First-principles data

formula  space group  system  method  remark  result  lab value
Ag2In4BiSbS4  C222  -  PBE0  -  calculated minimum direct energy gap 0.564 eV  -
ordered Sc0.6In0.4N  Immm  -1.5% biaxial strain parallel to (100)  HSEsol  -  calculated minimum direct energy gap 2.235 eV  -
ordered K0.6Na0.4Br  I4/mmm  -  evGW@r²SCAN  -  calculated minimum direct energy gap 7.365 eV  -
ZnS  Cmcm  -  hybrid DFT (HSE06)  -  calculated minimum direct energy gap 3.271 eV; orientationally averaged effective hole mass (harmonic average) 0.405 m0  ZnS (phase not stated): hole mass = 0.58 m_e (300 K, zincblende and wurtzite not distinguished); ZnS (sphalerite, F-43m): band gap = 3.7 eV (0 K)
Ge2SSeTe2  P2  -  B1WC  -  calculated minimum direct energy gap 1.127 eV; median energy of optical transitions 4.467 eV  -
CdC2N2S2  C2/c  -  B3LYP  -  calculated minimum direct energy gap 3.994 eV  -
AlGa2N3  P-3m1  -  r²SCAN+rVV10  -  calculated minimum direct energy gap 2.108 eV  AlGa2N3 (alloy, P63mc): band gap = 4.09 eV (film, photoluminescence peak)
layered perovskite K2SrTa2O7  -  uniaxial strain ∥ [110]: -1%  hybrid DFT (HSE06)  -  calculated minimum direct energy gap 4.141 eV; orientationally averaged effective hole mass (harmonic average) 1.913 m0; total energy per atom referenced to zero strain 0.991 meV/atom; uniaxial stress σ (positive in tension) -2.196 GPa  -
monoclinic silver carbonate  -  uniaxial strain ∥ [001]: +1%  evGW@r²SCAN  -  calculated minimum direct energy gap 3.625 eV  -
InTlF6  R-3  -  ωB97X  -  calculated minimum direct energy gap 9.674 eV  -
In2Ga2PAs3  F-43m  -  SCAN0  -  calculated minimum direct energy gap 1.678 eV  -
ordered Mg0.125Hg0.875Te  I-42m  -  DFT (r2SCAN)  doubtful: the gap is so narrow that the bands may be crossed or inverted  calculated minimum direct energy gap 0.032 eV  -
Cu2HgSiS2TeSe  P1  -4.5% biaxial strain parallel to (001)  r²SCANh  -  calculated minimum direct energy gap 1.434 eV  -
GaBAs2  Cm  -  DFT (LDA)  -  calculated minimum direct energy gap 0.302 eV  -
Pb2MgSnS4  R-3m  -  hybrid DFT (HSE06)  -  calculated minimum direct energy gap 0.801 eV  -
Zr2Pt3SSe9  Cm  -  rev-vdW-DF2  -  calculated minimum direct energy gap 0.418 eV  -
indium oxide  Pbca  -  GW (G₀W₀@PBE)  -  calculated minimum direct energy gap 1.962 eV  In2O3 (Ia-3): band gap = 2.93 eV (single crystal, photoelectron spectroscopy)
Mg3Cd2Zn3O8  Cm  -  DFT-PBEsol  -  calculated minimum direct energy gap 0.601 eV  -
Na2Sb2TeSe3  P1  -  SCAN  -  calculated minimum direct energy gap 0.870 eV  -
Cs2AuCuTe2  C2/m  -  B3LYP  -  calculated minimum direct energy gap 2.954 eV  -
Cd2MgSe3  Immm  on the lattice of Ca2MgSe3  M08-SO  -  calculated minimum direct energy gap 2.927 eV  -
Cd5Be3Se6Te2  R3m  -  CAM-B3LYP  -  calculated minimum direct energy gap 3.292 eV  -
cubic strontium titanate  Pm-3m  -  hybrid DFT (HSE06)  -  calculated minimum direct energy gap 3.626 eV  smallest direct gap = 3.75 eV (cubic perovskite)
β-lutetium pyrosilicate  -  shear strain of +2.25% between the [001] and [010] directions  hybrid DFT (HSE06)  -  calculated minimum direct energy gap 6.501 eV; total energy per atom referenced to zero strain 1.601 meV/atom; shear stress τ 1.807 GPa  unstrained Lu2Si2O7 (C2/m): optical gap = 7.15 eV (10 K, exciton peak in synchrotron VUV luminescence excitation)
GeSb4STe6  P-3m1  -  hybrid DFT (HSE06)  -  calculated minimum direct energy gap 0.486 eV  -
La2CF2  R-3m  -  HSE06+D3(BJ)  -  calculated minimum direct energy gap 1.481 eV  -
Ge6S2SeTe3  C2/m  -  evGW0@r²SCAN  -  calculated minimum direct energy gap 0.243 eV  -
Mg3Nb2S8  C2/m  -  SCAN0  -  calculated minimum direct energy gap 3.641 eV  -
C8H7BrO2Ru  P-1  -  HSE06+D3(BJ)  -  calculated minimum direct energy gap 3.835 eV  -
BaSr2AlO4F  I4/mcm  (110) biaxial strain, ε_∥ = -2.4%, ε_⊥ = 0  DFT (r2SCAN)  -  calculated minimum direct energy gap 5.260 eV  -
GeO2  Pa-3  -  DFT-PBEsol  -  calculated minimum direct energy gap 1.148 eV  GeO2 (rutile, P42/mnm): band gap = 4.6 eV
CdSc2S4  R-3m  -  HSE06+D3  -  calculated minimum direct energy gap 3.445 eV; orientationally averaged effective hole mass (harmonic average) 0.907 m0  CdSc2S4 (spinel, Fd-3m): optical gap = 2.3 eV (optical absorption)